Calculated properties

optB86b-vdW gives GeSSe (No. 156) a volume of 21.4 Å³/atom.
PBEsol gives AlAuSe2 (No. 156) a volume of 24.7 Å³/atom.
PET-OMAD-S (machine-learned potential) gives InSc7N8 (No. 10) (uniaxial [001] strain of -2.4%) a volume of 11.2 Å³/atom.
PBE predicts that MoTi3 (No. 225) has a volume of 16.5 Å³/atom.
SevenNet-0 (machine-learned potential) predicts that rhombohedral sodium niobate (No. 161) (uniaxial [0001] strain of +0.75%) has a volume of 12.6 Å³/atom. Experiment gives unstrained NaNbO3 (R3c) a volume of 11.93 Å³/atom (84 K, diffraction).
AM05 predicts that ZnMgY4Te8 (No. 216) (under 0.5 GPa) has a volume of 33.6 Å³/atom.
rVV10 gives AlB2N3 (No. 42) (under 1 GPa) a volume of 10.2 Å³/atom.
r2SCAN predicts that SnRh (No. 198) (uniaxial [110] strain of +0.5%) has a volume of 17.2 Å³/atom. Experimentally, unstrained SnRh (P213) has a volume of 16.90 Å³/atom (diffraction).
PET-OMAD-S (machine-learned potential) predicts that HfO2 (P42/nmc) has a volume of 10.9 Å³/atom. Experiment gives HfO2 (P21/c) a volume of 11.53 Å³/atom (diffraction).
LDA predicts that Ba4HfSnO8 (C2/m) has a volume of 16.0 Å³/atom.
PET-OMAD-S (machine-learned potential) gives In2AsP (P-4m2) (+2% uniaxial strain along [001]) a volume of 26.9 Å³/atom.
SevenNet-0 (machine-learned potential) predicts that AlGaPt10P2 (No. 47) (uniaxial [100] strain of +3%) has a volume of 15.5 Å³/atom.
PBE gives chalcopyrite magnesium silicon nitride (No. 122) (uniaxial [001] strain of -1.6%) a volume of 10.8 Å³/atom.
GFN1-xTB (tight binding) gives gamma-CuBr (F-43m) (+2% biaxial strain in the (001) plane) a volume of 24.7 Å³/atom. Experimentally, unstrained CuBr (F-43m) has a volume of 23.09 Å³/atom (diffraction).
PBE predicts that SnZrS4 (No. 7) has a volume of 21.6 Å³/atom.
PET-MAD-S 1.6 (machine-learned potential) predicts that InGa6Sb7 (No. 160) has a volume of 29.8 Å³/atom.
PBE predicts that PdNi (No. 166) has a volume of 13.4 Å³/atom.
MACE-MPA-0 (machine-learned potential) predicts that cubic nickel oxide ((110)-plane biaxial strain: -0.8%) (remark: not the ground state) has a volume of 9.5 Å³/atom. In experiments on unstrained NiO (Fm-3m), the volume is 9.12 Å³/atom (diffraction).
PET-MAD-S 1.6 (machine-learned potential) gives VScPSb (No. 186) (under 20 GPa) a volume of 16.1 Å³/atom.
MACE-MPA-0 (machine-learned potential) predicts that BeSe (P42/mnm) has a volume of 18.7 Å³/atom.
PBEsol predicts that Sn2SiGeSe8 (P-1) (at 4 GPa) has a volume of 22.4 Å³/atom.
rigid-ion Morse (force field) gives tetragonal BaTiO3 (P4mm) (-2.4% uniaxial strain along [110]) (remark: doubtful) a volume of 12.7 Å³/atom. As measured, unstrained BaTiO3 (P4mm) has a volume of 12.86 Å³/atom (diffraction).
r2SCAN predicts that Al3GaN4 (No. 6) ((010)-plane biaxial strain: +1%) has a volume of 10.8 Å³/atom.
r2SCAN+rVV10 gives PtTaSe4 (No. 10) (under 1 GPa) a volume of 22.3 Å³/atom.
LDA gives Ag2MgHgAs2S6 (P1) a volume of 19.9 Å³/atom.
WC predicts that 2H-germanium carbide (under 4.5 GPa) has a volume of 11.8 Å³/atom.
PBEsol gives HfLu2Ba (No. 187) a volume of 29.7 Å³/atom.
PET-OMat-S (machine-learned potential) gives B4SbN3 (No. 215) a volume of 8.8 Å³/atom.
optB88-vdW predicts that CuLiIBr (No. 156) has a volume of 27.7 Å³/atom.
PBE+D3(BJ) gives In9Al2GaTe3Se9 (P31m) a volume of 29.8 Å³/atom.
r2SCAN+rVV10 gives MoZrN2 (No. 164) a volume of 11.0 Å³/atom.
LDA gives WZrS3Te (No. 156) a volume of 19.9 Å³/atom.